First-principles data

## Ca3Au2Bi (P-3m1)
r²SCAN results
volume: 26.3 Å³ per atom

## AcFeIO6 (P312)
r²SCAN results
volume: 14.5 Å³ per atom

## Nb14WGa (P4/mmm)
r²SCAN results
volume: 17.7 Å³ per atom

## Ga2 Mn1 Mo1 O6 (C2/c, #15)
r²SCAN+U results
volume: 11.7 Å³ per atom

## Ba2HfTiS6 (R-3m)
r²SCAN results
volume: 24.1 Å³ per atom

## Au1 Na2 (I4/mcm, #140)
r²SCAN results
volume: 24.9 Å³ per atom
expt.: volume = 25.31 Å³/atom (diffraction)

## In1 Mn1 V6 (Pm-3, #200)
r²SCAN results
volume: 14.1 Å³ per atom

## Y3Sc4S8 (C2/m)
r²SCAN results
volume: 20.5 Å³ per atom

## O6 Re1 Sr2 Yb1 (Fm-3m, #225)
r²SCAN results
volume: 13.8 Å³ per atom

## Br3 F3 Tc2 (P2/c, #13)
r²SCAN+rVV10 results
volume: 22.6 Å³ per atom

## B3 Na1 S5 (P1, #1)
r²SCAN results
volume: 19.3 Å³ per atom

## Ga2 H3 O9 P3 (P6$_3$/m, #176)
r²SCAN results
volume: 11.7 Å³ per atom
expt.: volume = 11.55 Å³/atom (diffraction)

## NaGaSeS (I212121)
r²SCAN+rVV10 results
volume: 23.9 Å³ per atom

## NaBi2SbO6 (R3)
r²SCAN results
volume: 14.2 Å³ per atom

## O5 Ti2 V1 (C2/c, #15)
r²SCAN+U results
volume: 10.7 Å³ per atom

## Cu1 Ge2 Rh1 Sr1 (I-4m2, #119)
r²SCAN results
volume: 18.9 Å³ per atom